wolframite-type MgWO4 [P2/c], (001) surface, 9.9 Å film by PET-OMat-S (machine-learned potential) -> surface energy γ 1.24 J m-2
BaTiH<sub>4</sub> [R-3m], V<sub>H</sub><sup>×</sup> (9-fold site), 42-site supercell, all Δμ = 0 relative to the elemental phases by optB86b-vdW (remark: doubtful: it includes the strain energy of another functional's geometry) -> formation energy E<sub>f</sub> -0.40 eV
AgBaBiS3 [P2_1/m, monoclinic], neutral Ag vacancy, 24 atoms/cell by optB88-vdW -> computed largest energy gap near the Fermi level 1.254 eV, computed highest occupied to lowest unoccupied eigenvalue gap 0.000 eV
Hf<sub>3</sub>NbCN<sub>2</sub> (100) surface [I4mm], t<sub>film</sub> = 11.2 Å by DFT (PBEsol) -> surface energy γ 1.78 J m-2
Pb<sub>6</sub>SSe<sub>5</sub> [C2/m] by HSE06 hybrid DFT -> density ρ 8.005 g/cm3, mean distance to the closest neighbouring atom 3.049 angstrom, cell parameter a 22.55 angstrom, b-axis length 4.337 angstrom, unit-cell parameter c 7.515 angstrom, lattice parameter β (conventional cell) 109.5 deg
TaPd3 [P21/m], (100) surface, 9.5 Å film by r2SCAN meta-GGA -> workfunction 4.78 eV
La<sub>2</sub>Sc<sub>4</sub>Ge<sub>3</sub>O<sub>2</sub> [I4/mmm], Se<sub>O</sub>, 1 of 6 replaced by BEEF-vdW (remark: doubtful: it includes the strain energy of another functional's geometry) -> ΔE<sub>sub</sub> 4.88 eV
HfAu<sub>5</sub> (100) surface [C2/m], t<sub>film</sub> = 4.4 Å by r²SCAN+SOC -> workfunction 4.80 eV
CsInVCl6 [P312] by DFT-LDA (remark: not the ground state) -> maximum spin magnetic moment on a single atom 2.392 μB
BeZnSe2 [P-4m2], S substituting for Se, 1 in 16 by r2SCAN meta-GGA -> cell parameter a 3.799 angstrom, unit-cell parameter c 5.451 angstrom, mean dopant-site bond length (CN = 4) 2.252 angstrom, relative change in mean atomic volume -0.986 %
La3Pt2In3 [P-62m], neutral La vacancy, 24-atom cell, from the pure elements by WC (remark: doubtful: it includes the strain energy of another functional's geometry) -> formation energy E<sub>f</sub> 3.57 eV
Ca<sub>3</sub>STe<sub>2</sub> (10-10) surface [P6<sub>3</sub>/mmc], t<sub>film</sub> = 7.3 Å by DFT-LDA (remark: doubtful: it includes the strain energy of another functional's geometry) -> surface energy γ 0.87 J m-2
MgZn<sub>2</sub>Al<sub>2</sub> [I4/mmm] by AM05 -> average DOS within approximately ±0.4 eV of the Fermi level 0.318 states/eV per atom
Au<sub>2</sub>Cu<sub>3</sub>InSn<sub>6</sub> (11-20) surface [R-3], t<sub>film</sub> = 3.7 Å by r2SCAN meta-GGA (remark: doubtful) -> workfunction 4.42 eV
FePd6Zn5 [C2/m] by r2SCAN meta-GGA -> average volume per atom 13.9 Å³ per atom
GeSbTe<sub>3</sub> [R-3], nanosheet, 1-layer slab by r²SCAN+D3(BJ) -> cleavage energy 0.30 J m-2
Fe3Co4 [I4/mmm], neutral Co vacancy (14-fold site), 35-atom cell, Fe-rich by PET-OMat-S (machine-learned potential) -> formation energy E<sub>f</sub> 1.41 eV
Y3AsP2O12 [C222] by MACE-MPA-0 (machine-learned potential) -> average volume per atom 21.6 Å³ per atom
Ge<sub>3</sub>N<sub>4</sub> [I4<sub>1</sub>/amd], Cu<sub>Ge</sub> (4-fold site), 1 of 12 replaced by TM (remark: doubtful: it includes the strain energy of another functional's geometry) -> ΔE<sub>sub</sub> 4.55 eV
LaSe2 [P21/c], (001) surface, 16.8 Å film by HSE06 hybrid DFT -> computed bandgap energy 1.60 eV [experiment: LaSe2 (P21/c): band gap = 1.06 eV (film, optical transmission)]
AgNO3 [R-3c], neutral N vacancy, 30-atom cell, from the pure elements by DFT-LDA (remark: doubtful: it includes the strain energy of another functional's geometry) -> formation energy E<sub>f</sub> 3.11 eV
Ni3Ti-type TiPd<sub>3</sub>, Mo<sub>Ti</sub> (site 2 of 2), 1 of 12 replaced by N12 -> average DOS within approximately ±0.4 eV of the Fermi level 0.724 states/eV per atom
Fe5Pd7 [C2/m], (100) surface, 6.6 Å film by r2SCAN meta-GGA -> average DOS within approximately ±0.2 eV of the Fermi level 0.804 states/eV per atom, spin polarization near the Fermi level -63.88 %, maximum spin magnetic moment on a single atom 3.477 μB
Ca<sub>2</sub>AgAuAs<sub>2</sub> [P-6m2] by r2SCAN meta-GGA -> average volume per atom 22.4 Å³ per atom